We ran PBEsol on MgMnNb6 (Pm-3) (uniaxial [111] strain of -2.4%, laterally clamped) and found that its near-Fermi-level density of states (DOS, window half-width ≈ 0.2 eV) is 0.711 states/eV per atom, its E_strained − E_unstrained is 6.914 meV atom⁻¹ and its σ (uniaxial, tension positive) is -5.695 GPa.

When SnH3Cl (Cmc2_1) is calculated with rev-vdW-DF2 (remark: doubtful: it includes the strain energy of another functional's geometry), the E_form is -0.1 eV per atom.

In experiments on LuI3 (R-3), the band gap is 4.2 eV. When lutetium triiodide (P6_3/m) is calculated with HSE06+D3, the theoretical energy band gap is 3.3 eV.

In experiments on C4H10O (P1) at ambient pressure, the volume is 7.99 Å³/atom (110 K, diffraction). When C4H10O (P1) (at 3 GPa) is calculated with HSE06+D3(BJ), the volume is 6 Å3/atom.